Computed values

* HgS$_3$TeZn$_3$ in P3m1: Stillinger-Weber (force field) atomic volume 23 Å³/atom
* GaHf$_2$Sb$_2$Zr$_4$ in Amm2: optB86b-vdW N(E) within ~0.4 eV of E$_F$ 0.456 states/eV per atom
* Ag6Cu in R-3: DFT-PBEsol N(E) within ~0.2 eV of E$_F$ 0.265 states/eV per atom, G$_H$ 30.62 GPa, Hill Young's modulus E$_H$ 84.85 GPa, stiffness matrix element C11 178.0 GPa, stiffness matrix element C12 101.8 GPa, stiffness matrix element C13 89.47 GPa
* GeHf$_2$ in I4/mcm, Zr dopant on a Hf site (ZrHf), 1/16 substitution: DFT-r2SCAN substitution energy E$_{sub}$ -0.1 eV
* BiHfMg in P4/nmm: DFT-PBEsol stiffness matrix element C33 135.9 GPa, stiffness matrix element C44 24.66 GPa, Poisson's ratio (Voigt–Reuss–Hill average) 0.281, speed of sound (longitudinal, polycrystalline) 3.466 km s⁻¹, polycrystalline transverse sound velocity 1.911 km s⁻¹, θ$_D$ from elastic constants 221.6 K
* Au$_5$Cu$_4$Mg in P4/mmm, neutral vacant Cu site (VCu) (next to 8 Au and 6 Cu), 40-atom host supercell, chemical potentials taken from the elemental phases: DFT-r2SCAN defect formation enthalpy ΔH$_f$ 0.5 eV
* tetragonal NbO$_4$Y(101) slab in I4$_1$/a, 9.3 Å thick: DFT-PBEsol (remark: doubtful: the cells may differ in a second way, such as a distortion that only some of them made, so their differences needn't come from the stated change) computed band gap 3.5 eV [experiment: bulk NbO4Y (monoclinic fergusonite, C2/c): band gap 4.55 eV (powder, UV-vis diffuse reflectance)]
* Cu2ZnO4 in I41/amd, Cd substituting for Zn, 1 in 4: AK13 (remark: not the ground state) M$_{tot}$ per cell 16 μ_B, max. atomic spin moment m$_s$ 0.917 μ_B
* GeWZr in Pnma, neutral He in an interstitial position ($\mathrm{He_{i}}$), supercell size: 24 atoms: MS1 N(E) within ~0.4 eV of E$_F$ 0.418 states/eV per atom
* AlGaHf in P4/nmm: DFT-r2SCAN atomic volume 17 Å³/atom
* CaGeO$_3$ perovskite(100) slab in Pnma, 5.3 Å thick: DFT-HSE06 computed minimum vertical band gap 4.080 eV
* Ni$_2$Pu$_2$Sn(100) slab in P4/mbm, 3.5 Å thick: HISS (remark: not the ground state) net magnetic moment μ 2.1 μB per atom
* NaRhS2 in P-3m1, (10-10) surface, 9.3 Å film: HSE12s computed band gap 1.3 eV
* Al$_2$As$_7$Ga$_5$ in Imm2, neutral antisite As on the Ga sublattice (AsGa) (site 3 of 3), 28-atom host supercell, chemical potentials taken from the elemental phases: DFT-r2SCAN defect formation enthalpy ΔH$_f$ 2.3 eV
* Ni$_2$Pd$_{13}$ in P$\bar{1}$: DFT-r2SCAN atomic volume 15 Å³/atom
* S$_8$Sc$_6$Zr in Fm$\bar{3}$m, neutral N in an interstitial position ($\mathrm{N_{i}}$), supercell size: 30 atoms: DFT-HSE06 N(E) within ~0.4 eV of E$_F$ 0.332 states/eV per atom